Computed values

Crystal & Space group & Case & Method & Remark & Result & expt. \\
\hline
C12H12N2Te2 & P-1, no. 2 & under 1 GPa pressure & HSE06+D3(BJ) & doubtful: the cell isn't fully relaxed & calculated direct band gap 2.068 eV; reciprocal of the direction-averaged inverse hole effective mass 1.047 m_0 & - \\
C8H6Te2 & P21/c, no. 14 & under 2 GPa pressure & PBE0-1/3 & - & calculated direct band gap 3.522 eV & - \\
MgInAlSe4 & I-4 & - & DFT-PBEsol & - & calculated direct band gap 1.843 eV & - \\
SnI3Br & Pmn21, no. 31 & - & rev-vdW-DF2 & - & calculated direct band gap 1.593 eV & - \\
HBr & I4mm, no. 107 & - & HSE06@PBE & - & calculated direct band gap 5.413 eV & - \\
O1-NiO2 & P-3m1 & - & HSE06+D3 & - & calculated direct band gap 2.834 eV & - \\
anatase-type ZrO2 & - & - & HSE06@PBE & - & calculated direct band gap 6.122 eV & ZrO2 (monoclinic, P21/c): smallest direct gap = 5.3 eV (electron energy loss spectroscopy) \\
LaMn2SiN & Cmcm, no. 63 & -1.5% uniaxial strain parallel to [100] & DFT-HSE06 & doubtful: the gap is so narrow that the bands may be crossed or inverted & calculated direct band gap 0.104 eV & - \\
Sc8SeS5Te6 & Pm, no. 6 & - & HSE06+D3(BJ) & - & calculated direct band gap 0.376 eV & - \\
Ga2S3 & I41md, no. 109 & -1% uniaxial strain parallel to [001] & optB88-vdW & - & calculated direct band gap 2.500 eV & unstrained Ga2S3 (Cc): band gap = 3.2 eV \\
LuCl3 & P63/m & - & HSEsol & - & calculated direct band gap 5.083 eV & - \\
Ga2TeSe & P63mc, no. 186 & biaxial ε_∥ = +1.6%, (0001) plane & TASK & - & calculated direct band gap 1.295 eV & GaTe0.5Se0.5 (alloy, monoclinic, C2/m): band gap = 1.8 eV (nanostructure, photoluminescence) \\